Calculated properties

We ran PBEsol on CaF6Te (C2/m) and found that its avg. NN distance at the Ca site (6 neighbors) is 2.247 Å.

We ran evGW0@r²SCAN on orthorhombic LaScO3 (Pnma) (+1.2% uniaxial strain along [010]) and found that its theoretical direct gap E_g,dir is 7.108 eV. In the lab, unstrained LaScO3 (Pnma) shows a band gap of 6.0 eV (onset of optical conductivity).

We ran r²SCAN+SOC on GeI6TlY (P312) and found that its formation energy per atom is -1.12 eV/atom.

When Mg2LaTaSe6 (R-3) is calculated with PET-OMat-S (machine-learned potential) (remark: without LO-TO splitting), the highest Γ-point phonon frequency is 232 cm^-1.

When the scandium silver selenide ScAgSe2 (C2/m) is calculated with r²SCAN+rVV10 (remark: doubtful: it includes the strain energy of another functional's geometry), the formation energy per atom is -1.25 eV/atom.

We ran HSEsol on Sc9Hf2Zr (Immm) (-0.75% uniaxial strain along [010]) and found that its cell volume per atom is 23.5 Å³ per atom.

When the yttrium aluminum gallium nitride Y4AlGaN6 (C2/m) is calculated with rev-vdW-DF2, the theoretical E_g is 0.88 eV.

We ran r²SCAN+D3(BJ) on the hafnium tin sulfide HfSnS4 (P-3m1) (superlattice with 2/2 periodicity) (remark: doubtful) and found that its direction-averaged lattice contribution to the thermal conductivity at 300 K is 9.906 W/m-K, its basal-plane (⊥ c) lattice thermal conductivity at T = 300 K is 14.36 W/m-K, its lattice thermal conductivity κ_L along c at 300 K is 1.002 W/m-K and its lattice thermal conductivity (κ_xx + κ_yy + κ_zz)/3 at 300 K with one isotope per element is 10.08 W/m-K.

When Co7In intermetallic (Fm-3m) is calculated with r2SCAN, the electronic DOS in a window of about ±0.2 eV centered on the Fermi energy is 0.836 states/eV per atom, the degree of spin polarisation around E_F is -64.60 % and the maximum local spin moment is 1.938 μB.

We ran PBEsol on Y2LaNi (P4mm) and found that its C13 is 36.06 GPa, its C33 is 61.72 GPa, its C44 is 12.61 GPa, its ħω_p (directional average) is 3.418 eV, its bare in-plane plasma frequency ω_p,ab is 3.669 eV and its bare c-axis plasma frequency ω_p,c is 2.850 eV.

When Li2ClBr (P-4m2) is calculated with PBEsol (remark: without LO-TO splitting), the highest Γ-point phonon frequency is 381 cm^-1.

When calcium selenate (Pmn21) is calculated with CAM-B3LYP, the theoretical E_g is 9.06 eV.

We ran r2SCAN on In6Sb3SeTe2 (C2/m) (in the Y6Sb3Te2Se lattice) and found that its electronic DOS in a window of about ±0.4 eV centered on the Fermi energy is 0.344 states/eV per atom.

We ran PBEsol on the gallium aluminum arsenide GaAl5As6 (P-4m2) (remark: without LO-TO splitting) and found that its highest Γ-point phonon frequency is 386 cm^-1.

When Hf2ZrTiN4 (P4mm) is calculated with PET-OMat-S (machine-learned potential), the lowest optical-branch frequency at the BZ center (negative for an imaginary mode) is 108.6 cm^-1.

We ran r2SCAN on Sc2Cd (Cmcm) (on the lattice of Sc2Zn) and found that its lowest optical-branch frequency at the BZ center (negative for an imaginary mode) is 36.34 cm^-1.